Calculated properties

Task: estimate the GGA-PBEsol result for the Ir$_5$Rh$_4$(001) surface (space group Immm) (17.1 Å thin film).
Answer: surface energy γ 3.22 J m⁻²

Q: What does r2SCAN+rVV10 give for neutral antisite S on the Te sublattice (site 5 of 7) in W$_4$STe$_7$ (space group Pm) (calculated in a cell of 24 atoms)?
A: The average outward movement of the atoms coordinating the defect site is -0.078 angstrom and the largest displacement of a host atom is 0.098 angstrom.

Task: estimate the DD-r2SCANH result for a neutral missing Co atom in CoI$_3$ (space group C2/m) (calculated in a cell of 32 atoms).
Answer: theoretical largest E$_g$ near the Fermi energy 0.840 eV and maximum spin magnetic moment on a single atom 0.160 Bohr magnetons

Q: What does GGA-PBEsol give for the (010) surface of Ba4TeI4 (space group C2/m) (9.7 Å film)?
A: The mean nearest-neighbor separation is 3.336 angstrom, the extent of the slab's atomic coordinates along the surface normal is 7.765 angstrom and the minimum distance between any two atoms is 3.274 angstrom.

Q: What does HSE give for a S-on-O substitution in CdZn$_3$O$_4$ (space group P$\bar{4}$3m) (substitution level 1/16)?
A: The theoretical largest E$_g$ near the Fermi energy is 1.757 eV and the theoretical HOMO-LUMO gap is 1.757 eV.
Experiment gives CdZn3O4 (alloy, P63mc) a band gap of 2.46 eV (film, near-band-edge luminescence).

Q: What does SevenNet-0 (machine-learned potential) give for GdNiPd$_3$In (space group R3m)?
A: The bulk modulus K is 126 GPa.

Task: estimate the PET-OMat-S (machine-learned potential) result for SnGe$_2$SeTe$_2$ (space group Cm).
Answer: bulk modulus K 29 GPa

Q: What does HSE give for the (110) surface of BaCaZn (space group C2/m) (8.5 Å film) (remark: doubtful: it includes the strain energy of another functional's geometry)?
A: The surface energy γ is 0.42 J m⁻².

Q: What does HSE give for the TlPtAsO$_6$(11$\bar{2}$0) surface (space group P312) (7.6 Å thin film)?
A: The VBM depth below vacuum is 7.95 eV.

Task: estimate the PET-MAD-S 1.6 (machine-learned potential) result for Fr$_2$NbBr$_6$ (space group Fm$\bar{3}$m).
Answer: atomic volume 35.7 Å³/atom

Q: What does r²SCAN give for In$_5$AlP$_5$As (space group Pm)?
A: The unit-cell edge length a is 7.182 angstrom, the b is 4.146 angstrom and the length of lattice vector c is 10.16 angstrom.

Task: estimate the r²SCAN result for a N-on-O substitution (5-fold site) in gadolinium aluminate (GdAlO$_3$) (space group Imma) (substitution level 1/24).
Answer: total spin magnetic moment of the cell 57 Bohr magnetons and maximum spin magnetic moment on a single atom 6.809 Bohr magnetons

Q: What does r2SCAN+D3(BJ)-ATM give for a neutral missing Hf atom (next to 4 C and 2 N) in Hf$_5$C$_4$N (space group C2/m) (supercell size: 30 atoms, reference: pure elements) (remark: doubtful: it includes the strain energy of another functional's geometry)?
A: The formation energy E$_f$ is 7.72 eV.

Q: What does GAM give for D019 Fe3Ga (space group P63/mmc)?
A: The magnetization M is 1.81 μB per atom.

Q: What does GGA-PBEsol give for Zr$_2$S (space group P$\bar{3}$m1)?
A: The atomic volume is 19.7 Å³/atom.

Q: What does r²SCAN give for InGa$_3$AsBiSb$_2$ (space group Fmm2)?
A: The ρ is 5.989 g/cm3, the mean nearest-neighbor separation is 2.642 angstrom, the unit-cell edge length a is 8.713 angstrom, the b is 8.731 angstrom, the length of lattice vector c is 24.82 angstrom and the average distance from Sb to its 4 nearest neighbors is 2.708 angstrom.